First-principles data

[DFT-PBEsol] HgCd2MgS4 (I-42m), -0.5% biaxial strain in the (001) plane: strain-induced change in total energy = 0.179 meV per atom, average in-plane stress (σxx + σyy)/2 (tensile > 0) = -0.238 GPa
[rSCAN] Li2SiSSe2 (Cmc21) (remark: doubtful: it includes the strain energy of another functional's geometry): enthalpy of formation = -1.07 eV/atom
[DFT (LDA)] Mg2Ca2AsS2Cl (Imm2) (remark: doubtful: it includes the strain energy of another functional's geometry): enthalpy of formation = -1.65 eV/atom
[TASK] BaAs2 (P21/m), on the lattice of CaAs2 (remark: doubtful: a control may not isolate what it is meant to, or may not be quite as described): electronic density of states near the Fermi level (within about 0.2 eV) = 0.108 states/eV per atom
[DFT (LDA)] Al2MgSe4 (I-42m) (remark: doubtful): harmonic average of the effective mass of holes over crystal directions = 0.814 mₑ
[DFT-r2SCAN] TiZnGa2 (P4/mmm): lattice parameter along the a axis = 3.928 Å, lattice constant c = 3.848 Å, D_calc = 7.066 g/cc, mean nearest-neighbour distance = 2.750 Å
[DFT (LDA)] CaGe2AsP (P2/m): computed bandgap energy = 0.00 eV
[DFT-PBEsol] Li2CaBaP2 (P-3m1): Debye temperature from elastic wave velocities = 388.2 K
[DFT-PBEsol] rhenium trioxide (P6322): phonon resistivity ρph perpendicular to c at T = 300 K = 15.89 uOhm cm, phonon-limited electrical resistivity ρc at 300 K = 12.58 uOhm cm, e-ph coupling constant = 0.188, electronic mean free path at T = 300 K = 17.03 nm [measured: ReO3 (Pm-3m): resistivity = 6.95 μΩ cm (300 K)]
[DFT (LDA)] Sc2IrGa (Fm-3m): electronic density of states near the Fermi level (within about 0.2 eV) = 0.453 states/eV per atom, average band velocity magnitude at EF = 4.843 10⁵ m/s
[SevenNet-l3i5 (machine-learned potential)] Co7Ag (P4/mmm): enthalpy of formation = 0.09 eV/atom
[DFT-r2SCAN] B3N2P (I-4m2), -1.6% uniaxial strain along [110]: lattice parameter along the a axis = 2.767 Å, lattice constant c = 11.90 Å, D_calc = 3.333 g/cc, mean nearest-neighbour distance = 1.670 Å, shortest B–X distance (X in the first shell) = 1.630 Å, maximum distance from B to its first-shell neighbors = 1.635 Å